First-principles data

Mn4Ni3Cu8Au (P4/mmm) | r2SCAN | calculated bandgap 0.00 eV
Mg3B6C8 (C2221) | r2SCAN | formation energy per atom -0.17 eV atom⁻¹
FePtTe3 (Pc) | r2SCAN | magnetic moment per atom 0.00 μ_B/atom
V3Rh5 (Amm2) | r2SCAN | maximum on-site magnetic moment 1.34 μ_B | saturation magnetic polarisation Js 0.00 T | Fermi-level spin polarization magnitude 0.00 % | E(lowest non-FM order) − E(FM) -33.9 meV per magnetic atom
Hf2GeO2 (C2/m) | r2SCAN | magnetic moment per atom 0.00 μ_B/atom
W3SiN6 (P3) | r2SCAN | volume per atom 10.8 Å3/atom
SrMo2SnAs6 (P-1) | r2SCAN | volume per atom 21.9 Å3/atom
Sc3RhO6(0001) surface (R-3) | r²SCAN+rVV10 | γ_surf 1.78 J/m^2
ordered Ge0.5Si0.5O2 (I-4) | r2SCAN | elastic shear modulus 25 GPa | E 58 GPa
NH4CrCl3 (Cc) | r²SCAN+rVV10 | volume per atom 13.8 Å3/atom
CaZnSn2 (Cmcm) | r2SCAN | magnetic moment per atom 0.00 μ_B/atom
CsHgTeO3(01-15) surface (R-3m) | r2SCAN | γ_surf 0.20 J/m^2
AuInHfO5 (P21) | r2SCAN | ρ 9.40 g/cm^3 | ΔE vs. competing phases 28 meV atom⁻¹ | crystal binding energy relative to isolated atoms 5.33 eV atom⁻¹
Y2Rh3AuZn2 (P4/mmm) | r²SCAN+rVV10 | elastic shear modulus 52 GPa | E 138 GPa
BaSr5As3 (P-1) | r2SCAN | ρ 4.11 g/cm^3 | ΔE vs. competing phases 12 meV atom⁻¹ | crystal binding energy relative to isolated atoms 3.30 eV atom⁻¹ | density of states at the Fermi energy 0.11 per eV per atom
alpha-alumina (R-3c) | AFQMC on the volume (with the RPA's size correction) | AFQMC atomic volume 8.57 Å3/atom | auxiliary-field quantum Monte Carlo correction to the volume 0.8 % | bulk modulus K calculated with AFQMC 249 GPa [experiment: volume = 8.47 Å³/atom (diffraction), bulk modulus = 251 GPa (corundum)]
Cr2Se2S (C2/c) | r²SCAN+rVV10 | bulk modulus K 96 GPa
TlPb2BiO4 (Pmn21), light: 405, lifetime: 1, gap: HSE06, bands: semilocal | a photovoltaic cell's simulation (drift-diffusion, with HSE06's gap and AMSET on r²SCAN's bands) | ηPV (405 nm laser illumination) 57.4 % | Voc under 405 nm laser irradiation 2.16 V | short-circuit responsivity under a 405 nm laser 318 mA/W | fill factor under 405 nm laser illumination 83 %
PdGeSb2S6 (C2/m) | r²SCAN+rVV10 | volume per atom 23.8 Å3/atom
ZnBe3Mo4N8 (Pm) | PBEsol | formation energy per atom -0.76 eV atom⁻¹
FeCoIr2 (P4mm) | r2SCAN | volume per atom 12.9 Å3/atom
CoPd2Au4Zn5 (P4/mmm) | r2SCAN | calculated bandgap 0.00 eV
TmWO3(PO4) (P21) | r²SCAN+rVV10 (remark: 4f levels left out) | calculated bandgap 3.17 eV
Co3Ni (P63/mmc) | r2SCAN | volume per atom 10.6 Å3/atom